Computed values

Q: What does r2SCAN+rVV10 give for monoclinic Zr3ON in C2/m, #12 (no spin)?
A: The volume is 14 Å3/atom.

Task: estimate the r2SCAN result for Zn2OS in I-42d.
Answer: volume 15 Å3/atom

Q: What does r2SCAN+rVV10 give for La5PdSe4 in I4/mmm?
A: The volume is 28 Å3/atom.

Task: estimate the PBEsol result for monoclinic Sc5O7 in C2/m, #12.
Answer: volume 11 Å3/atom

Task: estimate the HSE06+D3 result for monoclinic LaV3O9 in P2_1/m, #11.
Answer: volume 13 Å3/atom

Measurements on HgTe (F-43m) find a volume of 33.85 Å³/atom (diffraction).
Task: estimate the r2SCAN result for cubic HgTe in F-43m, #216.
Answer: volume 35 Å3/atom

Task: estimate the r2SCAN+rVV10 result for triclinic Cs2PbO2 in P-1, #2.
Answer: volume 28 Å3/atom

Q: What does r2SCAN+U give for rhombohedral ScTiO3 in R-3, #148?
A: The volume is 11 Å3/atom.

Q: What does HSE06 give for tetragonal Ag2InBSe4 in I-4, #82?
A: The volume is 24 Å3/atom.

Q: What does HSE06 give for triclinic Cu2ZnSiSe2S2 in P1, #1?
A: The volume is 20 Å3/atom.

In experiments on PtSe2 (P-3m1), the volume is 20.18 Å³/atom (diffraction).
Q: What does r2SCAN+rVV10 give for 1T-PtSe2 in P-3m1?
A: The volume is 21 Å3/atom.

Task: estimate the r2SCAN result for rhombohedral Mg2ScCr3Se8 in R-3m, #166.
Answer: volume 23 Å3/atom